Pd2AgZn [Fm-3m, no. 225] / HSE06 / density of states within about 0.2 eV of the Fermi level 0.129 states/eV per atom
ordered In0.5Al0.5P0.75Sb0.25 [R3m, no. 160], (11-20)-plane biaxial strain: +2%, cell clamped out of plane / evGW@r²SCAN / calculated band gap 1.14 eV
LiHfIrSn [F-43m, no. 216] / LDA / electron effective mass 1.13 electron masses
Ag2ZnGeTe2Se2 [P1, no. 1] / GGA-PBEsol / volume 26.8 Å³ per atom
MoZn3Ga3 [R-3m, no. 166] / WC / density of states within about 0.2 eV of the Fermi level 0.434 states/eV per atom
Ba3Hf2PbO9 [P-3m1] / SevenNet-l3i5 (machine-learned potential) / lowest optical phonon at the zone centre (negative if imaginary) 80.67 cm⁻¹
In5AlSb6 [Pmm2, no. 25] / BLYP (remark: doubtful: it includes the strain energy of another functional's geometry) / formation energy -0.21 eV per atom
MgSc2Ag [Fm-3m] / PET-OMat-S (machine-learned potential) / bulk modulus 61 GPa
RbMgAgTe2 [I-4m2, no. 119] / PET-OMAD-S+D3(BJ) (machine-learned potential) / formation energy -0.73 eV per atom
Mg2NbPd2Au [I4/mmm, no. 139] / PET-OMat-S (machine-learned potential) / shear modulus (Hill average) 49.58 GPa / Young's modulus (Hill average) 129.6 GPa / highest zone-centre vibration of the computed cell 320.5 cm⁻¹ / energy of mixing from Mg2NbPd3 and Mg2NbAu3 in the P4/mmm structure -4.952 meV/atom / Poisson's ratio (Hill average) 0.307 / longitudinal speed of sound in a polycrystal 4.406 km/s
ZnSe [Fm-3m], +3% biaxial strain in the (001) plane / HSE06 / density of states within about 0.2 eV of the Fermi level 0.173 states/eV per atom / mean Fermi velocity 3.726 10⁵ m/s / energy relative to the unstrained cell 12.90 meV/atom / mean in-plane stress, positive in tension 3.311 GPa
ordered Mg0.5Zn0.5S0.625Se0.375 [R3m, no. 160] / GGA-PBEsol / elastic constant C13 39.85 GPa / elastic constant C33 111.0 GPa / elastic constant C44 16.28 GPa / Poisson's ratio (Hill average) 0.342 / longitudinal speed of sound in a polycrystal 5.039 km/s / transverse speed of sound in a polycrystal 2.469 km/s
RbAlSi [P-6m2, no. 187] / PET-OMAD-S (machine-learned potential) (remark: without LO-TO splitting) / highest zone-center phonon 419 cm⁻¹
SrCa2S3 [P-3m1] / GGA-PBEsol / electron effective mass 0.40 electron masses
Mg2Nb2O7 [C2/m, no. 12] / GGA-PBEsol / transverse speed of sound in a polycrystal 2.931 km/s / elastic Debye temperature 413.3 K
MoIr [P4/mmm, no. 123] / optPBE-vdW / volume 15.2 Å³ per atom; vs experimental value: MoIr (Pmma): volume = 14.64 Å³/atom (diffraction)